## SrAsBr [P21/m]
r2SCAN+rVV10 results
theoretical band-gap energy: 0.25 eV

## KSr2SbTe4 [C2/m]
r2SCAN+rVV10 results
theoretical band-gap energy: 1.44 eV

## ordered Hg0.5Cd0.5S [C2/c]
HSE06 results
theoretical band-gap energy: 2.28 eV

## K3P11 (potassium phosphide) [R32]
HSE06 results
theoretical band-gap energy: 2.56 eV

## arsenopyrite-type RuSbTe
HSE06 results
theoretical band-gap energy: 1.07 eV
experiment: band gap = 0.5 eV (thermal gap, from data above 500 K, resistivity vs temperature)

## KLa2CuSeS3 [Cmcm]
HSE06 results
theoretical band-gap energy: 2.18 eV

## CsIO3 [I-43m]
G0W0 with spin-orbit coupling results
theoretical band-gap energy: 5.11 eV
experiment: CsIO3 (R3m): band gap = 4.2 eV (powder)

## K2Li2GeSe4 [C222]
HSE06 results
theoretical band-gap energy: 2.24 eV

## BaGeTeO6 [P312]
HSE06 results
theoretical band-gap energy: 5.03 eV

## Tl2PbHfS4 [C2/c]
HSE06 results
theoretical band-gap energy: 1.36 eV

## Hf2PtH2 [I4/mmm]
r2SCAN results
theoretical band-gap energy: 0.00 eV

## RbWB3O8 [P1]
r2SCAN results
theoretical band-gap energy: 3.16 eV

## CeHg3Se2F6 [P321]
r2SCAN+D4 results
theoretical band-gap energy: 0.84 eV

## ReSeS [F-43m]
HSE06 results
theoretical band-gap energy: 1.04 eV
experiment: ReSeS (alloy, P-1): optical gap = 1.39 eV (exciton peak in optical absorption)

## Ca2YOF5 [Imm2]
PBEsol results
theoretical band-gap energy: 5.27 eV

## LaBi3O4S2 [Amm2]
HSE06 results
theoretical band-gap energy: 2.69 eV

## AcScO3 [R-3c]
HSE06 results
theoretical band-gap energy: 5.74 eV

## Cs2Ge2IBr5 [Pm]
HSE06 results
theoretical band-gap energy: 1.26 eV

## Mg2NiH4 (magnesium nickel hydride) [P41212]
r2SCAN results
theoretical band-gap energy: 0.54 eV
experiment: Mg2NiH4 (low-temperature monoclinic, C2/c): band gap = 1.68 eV (powder, resistivity and reflection)

## RbSnBr3 (rubidium tin bromide) [R3c]
HSE06 results
theoretical band-gap energy: 2.73 eV

## Sr4PbO5 (strontium lead oxide) [I4/m]
r2SCAN results
theoretical band-gap energy: 2.96 eV

## La2SeF4 [R-3m]
DD-r2SCANH with spin-orbit coupling results
theoretical band-gap energy: 5.11 eV

## Rb7Au3W2O8 [Cm]
HSE06 results
theoretical band-gap energy: 3.17 eV

## YScV2O8 [I-4m2]
HSE06 results
theoretical band-gap energy: 4.31 eV